Simulation summary

With PBE, we obtain for ordered Cd$_{0.25}$Zn$_{0.75}$S (P-43m) a calculated E$_g$ of 1.85 eV. Experimentally, Cd0.25Zn0.75S (alloy, P63mc) has a band gap of 3.2 eV (film, optical absorption).
Calculations on Pr2CoTiO6 (Fm-3m) with HSE06 yield a calculated E$_g$ of 0.00 eV.
Calculations on MgLiBO$_3$ (C2/c) with PBEsol yield a ρ of 2.770 g/cm3, an average nearest-neighbour interatomic distance of 1.606 Å, a unit-cell edge length a of 4.683 Å, a b lattice parameter of 9.062 Å, a c-axis lattice parameter of 5.376 Å and an angle between the a and c axes of the conventional cell of 108.8 °.
With LDA, we obtain for BaPbSO6 (F-43m) a density of states within about 0.2 eV of the Fermi energy of 1.213 states/eV per atom, a Hill shear modulus of 35.59 GPa, an E$_{VRH}$ of 96.61 GPa, a stiffness matrix element C11 of 214.1 GPa, a stiffness matrix element C12 of 62.23 GPa and a stiffness matrix element C44 of 20.24 GPa.
Calculations on Ni2Ge (P63/mmc) (at 10 GPa) with LDA (remark: doubtful: the average over energy may be far from the value at the Fermi level itself, and can even change the other way) yield a density of states within about 0.2 eV of the Fermi energy of 0.575 states/eV per atom.
With PBEsol, we obtain for cubic perovskite ZrBaO$_3$ (-0.75% biaxial strain parallel to (001)) an energy difference ΔE with respect to the unstrained lattice of 2.022 meV per atom and a mean in-plane stress (negative in compression) of -2.810 GPa.
Calculations on rock-salt KCl with r2SCAN (remark: without LO-TO splitting) yield a maximum zone-center phonon frequency (no LO-TO splitting) of 147 1/cm. Experiment gives it a highest zone-centre phonon of 145.4 cm⁻¹.
With PBE+D3(BJ), we obtain for ordered SnS$_{0.25}$Se$_{1.25}$Te$_{0.5}$ (P3m1) (+1% biaxial strain parallel to (0001)) a cell volume per atom of 26.6 A^3/atom.
Calculations on Ga2AsBr (R3m) with rev-vdW-DF2 yield a cell volume per atom of 28.3 A^3/atom.
With PET-MAD-S 1.6 (machine-learned potential), we obtain for ordered Ge$_{0.5}$Sn$_{0.5}$HfC (Imm2) an E$_{form}$ of -0.02 eV atom⁻¹.
With PBEsol, we obtain for BaZnCO3F2 (P63/m) (remark: doubtful) a harmonic mean of the directional hole effective masses of 9.107 m_e.
With rigid-ion Morse (force field), we obtain for MgSiO$_3$ ilmenite a cell volume per atom of 9.3 A^3/atom. Experiment gives it a volume of 8.75 Å³/atom (diffraction).